Simulation summary

Task: estimate the MACE-MPA-0+D3(BJ) (machine-learned potential) result for a substitutional bismuth impurity (Bi_Se) in Se (P3121) (substitution level 1/27) (remark: doubtful: it relaxed to a cell whose proportions differ from the given one's by over 8%).
Answer: substitution energy E_sub -0.24 eV

Task: estimate the SCAN result for the (11-20) surface of MgGeN2 (P3m1) (9.6 Å film).
Answer: CBM depth below vacuum 4.00 eV

Q: What does PBEsol give for Hf2N3Ti (I4/mmm)?
A: The density of states within about 0.4 eV of the Fermi energy is 0.351 states/eV per atom.

Task: estimate the PBE+D3(BJ) result for a neutral hydrogen interstitial (H_i) in S4VW (P-6m2) (cell size N_atoms = 24).
Answer: density of states within about 0.4 eV of the Fermi energy 0.286 states/eV per atom, spin polarization P close to the Fermi level -2.68 %, total magnetic moment per cell 0.488 μB and maximum local spin moment 0.118 μB

Task: estimate the r2SCAN result for a substitutional nitrogen impurity at the carbon site (N_C) (site 1 of 6) in C6Si5Sn (P3m1) (x_N = 16.7%).
Answer: unit-cell parameter a 3.157 Å, c-axis lattice parameter 15.51 Å, ⟨dNN⟩ (dopant site, 4-fold coordination) 1.913 Å and relative change in volume per atom -0.670 %

Task: estimate the PET-OMat-S (machine-learned potential) result for Cu3Ni2(10-11) (R-3m) (8.6 Å slab).
Answer: surface formation energy 2.01 J/m^2

Q: What does r2SCAN give for CdMgO3Zn (Cm)?
A: The hole effective mass mh* harmonically averaged over directions is 0.738 m_0 and the alloy formation enthalpy from the Cm parent compounds MgZn2O3 and MgCd2O3 is 0.793 meV/atom.

Task: estimate the PBE result for a neutral iron antisite on the cobalt site (Fe_Co) in CoFe2 (R32) (cell size N_atoms = 24).
Answer: density of states within about 0.4 eV of the Fermi energy 1.492 states/eV per atom

Q: What does PBEsol give for FK(001) (Fm-3m) (5.4 Å slab)?
A: The surface formation energy is 0.19 J/m^2.

Q: What does PBE+D3 give for a neutral gallium-site vacancy (V_Ga) (site 3 of 3) in AlGa3In2P6 (P1) (cell size N_atoms = 24) (remark: doubtful)?
A: The total magnetic moment per cell is 0.217 μB and the maximum local spin moment is 0.117 μB.

Task: estimate the LDA result for Ge6Pb2Si3Sn (Cm).
Answer: V/N 24.2 Å^3/atom

Q: What does LDA give for a sheet of MoSeTe (Pmn21) (2 layers) (remark: doubtful)?
A: The E_vac − E_VBM is 5.13 eV.

Task: estimate the HSE06 result for zinc-blende SZn(110) (F-43m) (5.7 Å slab).
Answer: CBM depth below vacuum 3.28 eV
Measurements on the (110) surface of SZn (F-43m) find an electron affinity of 3.8 eV ((110) face, photoemission ionisation energy minus band gap).

Q: What does r2SCAN give for a neutral gallium antisite on the indium site (Ga_In) (site 1 of 2) in Al2GaInN4 (Cm) (relative to the pure elements, supercell of 32 atoms) (remark: doubtful: it includes the strain energy of another functional's geometry)?
A: The formation enthalpy is -1.38 eV.

Task: estimate the SevenNet-l3i5 (machine-learned potential) result for LaSi(100) (Cmcm) (4.6 Å slab).
Answer: surface formation energy 0.86 J/m^2

Q: What does RPBE give for a (100) surface slab of TiZr (t_film ≈ 8 Å, surface ∥ parent {11-20}_hex, Ga replacing the outermost Ti)?
A: The magnetization M is 0.18 Bohr magnetons per atom.

Task: estimate the PBE result for C8Rb(10-10) (P6/mmm) (4.3 Å slab) (remark: doubtful: it includes the strain energy of another functional's geometry).
Answer: surface formation energy 2.80 J/m^2

Task: estimate the PBE result for a (11-20) surface slab of NNb (with a thickness of about 9 Å).
Answer: unit-cell parameter a 2.881 Å, b lattice parameter 5.127 Å, average nearest-neighbour interatomic distance 2.159 Å and separation of the outermost nuclei along the surface normal 7.210 Å

Q: What does PBEsol give for a (010) surface slab of O5Ta2 (ca. 13 Å thick, outermost oxygen exchanged for selenium) (remark: doubtful: the cell's symmetry or starting geometry may have kept it from a lower structure)?
A: The density of states within about 0.2 eV of the Fermi energy is 0.375 states/eV per atom.

Q: What does PBE give for the (010) surface of BaSrBi (Imm2) (10.6 Å film) (remark: doubtful)?
A: The workfunction is 2.32 eV.

Task: estimate the LDA+U result for a substitutional zinc impurity at the lithium site (Zn_Li) (6-fold site) in Li2MoO6Ti (R3) (x_Zn = 25%) (remark: doubtful).
Answer: calculated widest band gap in the vicinity of the Fermi level 2.025 eV

Task: estimate the optB88-vdW result for B2 CuZn(110) (8.2 Å slab).
Answer: calculated energy band gap 0.00 eV
Measurements on bulk CuZn (Pm-3m) find a band gap of 0 eV (metallic, no gap).

Q: What does PET-OMat-S (machine-learned potential) give for the (001) surface of O2V(B) (12.3 Å slab)?
A: The surface formation energy is 0.57 J/m^2.

Q: What does PBEsol give for Ge substituting for Ga (site 3 of 6) in Ga3N2P (P3m1) (1 in 18)?
A: The substitution energy E_sub is 1.03 eV.

Q: What does PET-OMat-S (machine-learned potential) give for Ta2WCo9 (R3m)?
A: The V/N is 11.8 Å^3/atom.

Q: What does PBEsol give for EuGeSi3Sr (Imm2)?
A: The density ρ is 5.098 g/cm3, the average nearest-neighbour interatomic distance is 2.601 Å, the unit-cell parameter a is 4.286 Å, the b lattice parameter is 4.382 Å, the c-axis lattice parameter is 13.75 Å and the average distance from Ge to its 3 nearest neighbors is 2.417 Å.

Task: estimate the RPBE result for D019 Ni3Sn(0001) (10.5 Å slab).
Answer: workfunction 4.54 eV

Task: estimate the r2SCAN result for Si2TiW(010) (P-6m2) (4.5 Å slab).
Answer: workfunction 3.80 eV

Q: What does LDA give for AlAsPdTi(100) (Pmn21) (9.0 Å slab)?
A: The workfunction is 4.40 eV.

Q: What does LDA give for a substitutional boron impurity at the silicon site (B_Si) in γ-Fe2O4Si (Fd-3m) (substitution level 1/4)?
A: The unit-cell parameter a is 7.986 Å, the ⟨dNN⟩ (dopant site, 4-fold coordination) is 1.491 Å and the relative change in volume per atom is -3.476 %.

Task: estimate the PBEsol result for Ge2N2O (Cmc21).
Answer: unit-cell parameter a 9.374 Å, b lattice parameter 5.795 Å, c-axis lattice parameter 5.143 Å, density ρ 4.500 g/cm3, average nearest-neighbour interatomic distance 1.805 Å and closest atom–atom distance 1.782 Å
When Ge2N2O (Cmc21) is measured, a = 9.312, b = 5.755, c = 5.105 Å (time-of-flight neutron diffraction, on the paper's own axes).

Q: What does PBE+U give for Li2Zn2PAs (R3m)?
A: The hole effective mass mh* harmonically averaged over directions is 0.199 m_0.